Calculated properties

Task: estimate the r²SCAN result for the (010) facet of orthorhombic Mn$_2$Ir (space group Cmmm).
Answer: work function 4.55 eV

Q: What does r²SCAN+rVV10 give for fcc Pt?
A: The volume is 15.1 Å³/atom.
As measured, Pt (Fm-3m) has a volume of 15.08 Å³/atom (diffraction).

Q: What does the study of doping limits (r²SCAN, against HSE06's band edges) give for chalcopyrite AgInS$_2$ (space group I$\bar{4}$2d)?
A: The n-type doping limit below the conduction-band bottom is -0.18 eV, the p-type doping limit above the valence-band top is 0.08 eV and the lower doping limit is -0.18 eV.

Q: What does HSE06 give for rhombohedral TmGaTe$_2$ (space group R$\bar{3}$m) (remark: 4f levels left out)?
A: The calculated least direct gap is 1.35 eV.